First-principles data

GeSi2 (Imma), at 4.5 GPa
functional: LDA
volume per atom: 19.7 A^3/atom

B1 MgS, (001) plane strained biaxially by -1.5%
functional: PBE
remark: without LO-TO splitting
ω_max(Γ): 261 cm^-1
experiment: unstrained MgS (Fm-3m): highest zone-centre phonon 240 cm⁻¹ (infrared spectroscopy)

Sr2GaTaO6 (Fm-3m)
functional: PBE
remark: doubtful
direction-averaged hole mass mh (harmonic mean): 1.203 mₑ

Hf2La2O7 pyrochlore
functional: PBEsol
volume per atom: 13.9 A^3/atom

TiSiC2 (P63mc), (11-20) plane strained biaxially by -0.8%
functional: PBE
E_strained − E_unstrained: 1.817 meV per atom
mean in-plane stress (negative in compression): -3.000 GPa

Co4CaO8 (R-3m), +2% uniaxial deformation along [0001]
functional: PBEsol
remark: doubtful: the average over energy may be far from the value at the Fermi level itself, and can even change the other way
spin polarization near the Fermi level: -62.89 %

HfSiN2O (Cm)
functional: MACE-MPA-0 (machine-learned potential)
G_Hill: 58.71 GPa
E_Hill: 146.3 GPa
Poisson's ratio (Voigt–Reuss–Hill average): 0.246
longitudinal wave speed cL in a polycrystal: 5.473 km/s
vt (polycrystal): 3.177 km/s
θD^el: 432.4 K

Sn2InAg9 (P-6m2)
functional: optB88-vdW
heat of formation: 0.09 eV atom⁻¹

Sn2CGe (P3m1)
functional: PBEsol
volume per atom: 21.7 A^3/atom

OsK2H5Br (I4mm)
functional: SevenNet-l3i5 (machine-learned potential)
remark: not the ground state; doubtful: it relaxed to a cell whose proportions differ from the given one's by over 8%; without LO-TO splitting
ω_max(Γ): 2032 cm^-1

MoIrO5 (Amm2), (001) plane strained biaxially by -0.8%
functional: PET-OMat-S (machine-learned potential)
E_strained − E_unstrained: 2.840 meV per atom
mean in-plane stress (negative in compression): -4.270 GPa

Nb2Ti2ZrN5 (R3m)
functional: r²SCAN
volume per atom: 10.5 A^3/atom

InLi (Pm-3m)
functional: r²SCAN
remark: doubtful
density of states within about 0.2 eV of the Fermi energy: 0.281 states/eV per atom

NaCsTe (P4/nmm)
functional: LDA
remark: doubtful
direction-averaged hole mass mh (harmonic mean): 0.901 mₑ

Fe4CoNi3 (P4mm), +1.2% biaxial strain in the (100) plane
functional: PET-OMat-S (machine-learned potential)
E_strained − E_unstrained: 3.567 meV per atom
mean in-plane stress (negative in compression): 4.209 GPa

SnGe3Te4 (R-3m)
functional: PBEsol
volume per atom: 27.0 A^3/atom